B2NP (P3m1), (11-20) surface, 10.1 Å film by PBEsol => ionization potential 4.57 eV
quartz (SiO₂) (P3₂21, no. 154) by PBE0@PBE => computed band gap 8.29 eV [experimental value: band gap = 9.0 eV (quartz, approximate)]
Ti2SO (Imm2), (010) surface, 12.2 Å film by PBE (remark: doubtful: it includes the strain energy of another functional's geometry) => surface energy 0.99 J/m²
SnGeSi₄ (Imm2, no. 44) by PBE => hole mass (harmonic mean over directions) 0.156 m_e
CdCl2 (R-3m), sheet, 5 layers by r2SCAN+D3(BJ) => ionization potential 8.30 eV
Al₉CuAgIr (P4mm, no. 99), neutral antisite Ir on the Al sublattice (next to 4 Ag and 8 Al), 24-atom cell, from the pure elements by PBEsol => defect formation energy -1.55 eV
InAlBi2 (R-3m), (11-20) surface, 4.3 Å film by rev-vdW-DF2 (remark: doubtful: it includes the strain energy of another functional's geometry) => surface energy 0.45 J/m²
In₂Sn₂Se₅ (Cm, no. 8) by revPBE => computed band gap 0.00 eV
zinc-blende GaP (F-43m), (110) surface, 7.8 Å film by HSE06@PBE => ionization potential 5.82 eV [experimental value: ionisation energy = 6.01 eV ((110) face)]
AlY₃N₄ (P4̄3m, no. 215), neutral N-site vacancy, 32-atom cell by mBJ => net spin moment of the cell 0.994 μB, largest spin moment on one atom 0.053 μB
Lu₂Se₃ (Immm, no. 71) by r2SCAN => lattice constant a 3.978 Å, lattice constant b 5.556 Å, lattice constant c 12.37 Å, density 7.126 g/cm³, mean distance to the nearest neighbour 2.789 Å, shortest distance between two atoms 2.785 Å
B1 InN by PBE+D4 (remark: doubtful) => density of states within about 0.2 eV of the Fermi level 0.008 states/eV per atom